Calculated properties

PBE predicts that ordered GeS0.125Se0.875 (space group Pm) has a mean electron effective mass of 0.22 m_e. AM05 predicts that Al5AuS8 (space group F-43m) has a formation energy of -0.9 eV/atom. GLLB-SC gives YAlO3 (yttrium orthoaluminate) (space group Imma) (under biaxial strain of +2% in the (001) plane) a mean electron effective mass of 0.86 m_e. MACE-MPA-0 (machine-learned potential) gives Cd2MgO4Sn (space group P4mm) a formation energy of -1.4 eV/atom. EAM (force field) predicts that Co2Fe3Ni (space group Cmmm) (under biaxial strain of +0.75% in the (010) plane) (remark: doubtful: it relaxed to a cell whose proportions differ from the given one's by over 8%) has a volume of 12 Å³/atom. PBE+D3(BJ) predicts that S3Se3Sn2V (space group P3m1) has a density of states within about 0.2 eV of the Fermi level of 0.245 states/eV per atom, a spin polarisation near the Fermi level of 74.61 % and a largest spin moment on one atom of 1.197 μB. r2SCAN predicts that RbSn2N3O12 (space group R-3) has a hole mass (harmonic mean over directions) of 2.780 m_e. PBEsol gives Pt2Pd2GeSi (space group Cm) a computed band gap of 0.0 eV. PBE gives HfNbO6Si (space group Imm2) (in the unit cell of HfNbTiO6) a mean distance to the nearest neighbour of 2.001 Å and a mean distance from the Si site to its 8 nearest neighbours of 2.132 Å. PET-OMat-S (machine-learned potential) gives TiBiFe2O6 (space group R3) (remark: not the ground state) an elastic constant C44 of 23.45 GPa. r2SCAN gives GaInO3 (space group Cm) (under biaxial strain of -2.4% in the (010) plane) a volume of 12 Å³/atom. Measurements on unstrained GaInO3 (P63/mmc) find a volume of 11.42 Å³/atom (diffraction). SevenNet-l3i5 (machine-learned potential) predicts that Al2CuNi (space group Cmmm) has a shear modulus (Hill average) of 44.50 GPa, a Young's modulus (Hill average) of 120.1 GPa, a Poisson's ratio (Hill average) of 0.349, a longitudinal speed of sound in a polycrystal of 6.216 km/s, a transverse speed of sound in a polycrystal of 2.994 km/s and an elastic Debye temperature of 408.7 K.